With r²SCAN, we obtain for Cs3CoS3 (space group No. 12) a volume per atom of 34.8 Å^3/atom.

With G0W0 with the Bethe-Salpeter equation (from r2SCAN), we obtain for berlinite (aluminum phosphate) (space group No. 152) a theoretical optical band gap (G0W0-BSE) of 8.58 eV, a G0W0-BSE energy of the first direct exciton of 8.67 eV and a theoretical exciton binding energy Eb accounted for in the optical band gap of 1.12 eV. Experimentally, AlPO4 (phase not stated) has an optical gap of 8.1 eV.

Calculations on CrRh (space group No. 51) with r²SCAN yield an E_f of -0.16 eV atom⁻¹.

With HSE06, we obtain for CaY2S4 (space group No. 227) a theoretical min. direct gap of 3.53 eV.

With r²SCAN, we obtain for Ti5Sn3Si (space group P63/mcm) a volume per atom of 17.9 Å^3/atom.

With GGA-PBE, we obtain for Li2FeInO4 (space group I-4m2) a PBE magnetic polarization μ_0M of 0.00 T.

With r²SCAN, we obtain for Ni3Fe2GeO8 (space group No. 166) a largest atomic magnetic moment of 3.55 μ_B, a net magnetization of 0.33 T and an energy change from FM to the most stable non-FM ordering of -195 meV per magnetic atom.

Calculations on Th7Fe3 (space group No. 186) with GGA-PBE yield a ρ of 11.76 g cm⁻³, an E_compound − E_competing phases of -33 meV per atom, a cohesive energy of 6.00 eV atom⁻¹ and a D(EF) of 1.15 per eV per atom.

With r²SCAN, we obtain for TiFe6Ga6 (space group P6/mmm) a theoretical band-gap energy of 0.00 eV.

With HSE06, we obtain for CdB6O10 (space group No. 5) a total magnetic moment per atom of 0.00 Bohr magnetons per atom.

With r2SCAN+U, we obtain for LiCoF4 (space group I41md) a theoretical min. direct gap of 2.22 eV.

With GGA-PBE, we obtain for OsBe2 (space group No. 227) an E_f of -0.27 eV atom⁻¹.

Calculations on ErTmN2 (space group No. 166) with GGA-PBEsol yield a volume per atom of 13.6 Å^3/atom.

With r²SCAN, we obtain for MgReO3 (space group R-3) a total magnetic moment per atom of 0.00 Bohr magnetons per atom.

Calculations on V2SiO4 (space group No. 51) with r2SCAN+U yield a ρ of 4.36 g cm⁻³ and an E_compound − E_competing phases of 80 meV per atom.

Calculations on Be24B4C11 (space group Imm2) with r2SCAN+rVV10 yield a theoretical band-gap energy of 0.48 eV.

With r²SCAN, we obtain for TlCu2TiF9 (space group No. 35) a volume per atom of 14.8 Å^3/atom.

With r²SCAN, we obtain for Ca3Ni2Pb12 (space group I4/mmm) an E_f of -0.22 eV atom⁻¹.

Calculations on Rb3TlF6 (space group No. 225) with r2SCAN0 yield a volume per atom of 21.2 Å^3/atom. As measured, Rb3TlF6 (I4/mmm) has a volume of 20.11 Å³/atom (diffraction).

With r²SCAN, we obtain for ScFe6Sn6 (space group P6/mmm) a theoretical band-gap energy of 0.00 eV.

With G₀W₀@HSE06, we obtain for Ba4Sb2IBr (space group No. 166) (start: HSE06) a minimum direct G0W0 band gap (HSE06 starting point) of 2.18 eV and a difference between the lowest direct and fundamental band gaps (E_dir − Eg) from G₀W₀ on top of HSE06 of 0.11 eV.

With r2SCAN+U, we obtain for CrBO3 (space group R-3c) a shear modulus μ of 125.2 GPa and an E of 314 GPa.

Calculations on Mn2Pt (space group No. 62) with r²SCAN yield a total magnetic moment per atom of 0.00 Bohr magnetons per atom.

Calculations on CrSiP2 (space group C2) with r²SCAN yield an E_f of -0.22 eV atom⁻¹.

Calculations on KMgBi (space group No. 129) (start: r²SCAN) with G₀W₀@r2SCAN yield a lowest direct r2SCAN+G0W0 bandgap of 1.42 eV and a difference between the direct and fundamental band gaps (G0W0 from r2SCAN) of 0.00 eV. In the lab, it shows a band gap of 0.02 eV (single crystal, 5.2 K, scanning tunnelling spectroscopy).

With r²SCAN, we obtain for potassium hexabromoselenate (space group No. 225) a volume per atom of 32.2 Å^3/atom. Experiment gives it a volume of 30.91 Å³/atom (diffraction).

Calculations on BaFe2O4 (space group I-4) with r2SCAN+U yield a theoretical min. direct gap of 3.34 eV.

Calculations on AgFe5O8 (space group No. 166) with r2SCAN+U yield a largest atomic magnetic moment of 3.95 μ_B, a net magnetization of 0.37 T and an energy change from FM to the most stable non-FM ordering of -211 meV per magnetic atom.

Calculations on WReB4 (space group No. 187) with r²SCAN yield a compression modulus of 338 GPa.

Calculations on Mn5F12 (space group P312) with r2SCAN+U (remark: the magnetic order is undecided) yield a largest atomic magnetic moment of 4.25 μ_B, a net magnetization of 0.70 T and an energy change from FM to the most stable non-FM ordering of -9 meV per magnetic atom.

With r²SCAN, we obtain for Na2LiVH6 (space group P21/c) a theoretical band-gap energy of 0.94 eV.

With r²SCAN, we obtain for beryllium silicate (space group No. 65) a compression modulus of 199 GPa. Measurements on Be2SiO4 (phenakite, R-3) find a bulk modulus of 201 GPa (single crystal, isothermal, single-crystal XRD compression).